Simulation summary

10H-zinc sulphide, +1.5% (11-20) biaxial strain by r2SCAN meta-GGA -> calculated VBM–CBM gap 2.54 eV; vs experiment: unstrained ZnS (sphalerite, F-43m): band gap = 3.67 eV
CdO (cadmium(II) oxide) (Pm-3n) by r²SCANh -> calculated VBM–CBM gap 1.27 eV; vs experiment: CdO (Fm-3m): optical gap = 2.3 eV (undoped)
NiC2N2SeS (Cm), under uniaxial strain of +3% in the [010] direction by TASK -> calculated VBM–CBM gap 1.23 eV
CoCuAl (I4mm), -3.6% uniaxial strain along [110] by WC -> calculated VBM–CBM gap 0.00 eV
Mg5HgO6 (C2/m) by HSE06 hybrid DFT -> calculated VBM–CBM gap 3.06 eV
Co2Zn2Ge (P-3m1) by HSEsol -> calculated VBM–CBM gap 0.00 eV
brownmillerite-type Sr2In2O5, under uniaxial strain of -0.8% in the [100] direction by DSH -> calculated VBM–CBM gap 3.63 eV
LuAgOS (Cmme) by DFT (PBEsol) -> calculated VBM–CBM gap 1.14 eV
CsK3Au2As2 (Pm) by r²SCAN50 -> calculated VBM–CBM gap 3.45 eV
Sc4SnO8 (C2/m) by DFT (PBEsol) -> calculated VBM–CBM gap 3.47 eV
HgSnBiAs (I212121) by DFT (PBEsol) -> calculated VBM–CBM gap 0.00 eV
MoPtNi2 (I4/mmm) by HSE12s -> calculated VBM–CBM gap 0.00 eV
In4AlGaAs4Sb2 (P1) by HSE06 hybrid DFT -> calculated VBM–CBM gap 0.49 eV
CdZn2S2Se (C222), +1.5% (001) biaxial strain by AM05 -> calculated VBM–CBM gap 0.68 eV
LiBO2 (lithium metaborate) (Cc) by mBJ -> calculated VBM–CBM gap 7.77 eV; vs experiment: LiBO2 (P21/c): optical gap = 7.56 eV (vacuum-UV transmission cutoff)
KCs4CuO2Se (P4/mmm) by PBEsol+U -> calculated VBM–CBM gap 1.02 eV